{"formula": "CuSiSO2", "sg": "Pmc2_1", "xc": "PBEsol+D3", "electronic DOS in a window of about ±0.2 eV centered on the Fermi energy [states/eV per atom]": 0.464}
{"formula": "intermetallic MgNbPt2", "sg": "P4/mmm", "xc": "DFT-HSE06", "remark": "without LO-TO splitting", "highest Γ-point phonon frequency [cm-1]": 298}
{"formula": "Rb2SnCl6 (rubidium tin chloride)", "sg": "R-3", "xc": "DFT-r2SCAN", "atomic volume [Å^3/atom]": 29, "measured": "Rb2SnCl6 (Fm-3m): volume 28.94 Å³/atom (diffraction)"}
{"formula": "HfS", "sg": "F-43m", "xc": "MS1", "electronic DOS in a window of about ±0.2 eV centered on the Fermi energy [states/eV per atom]": 1.167, "average electron speed at the Fermi level [10⁵ m/s]": 3.356, "total energy with respect to the P-6m2 structure [meV per atom]": 793.7}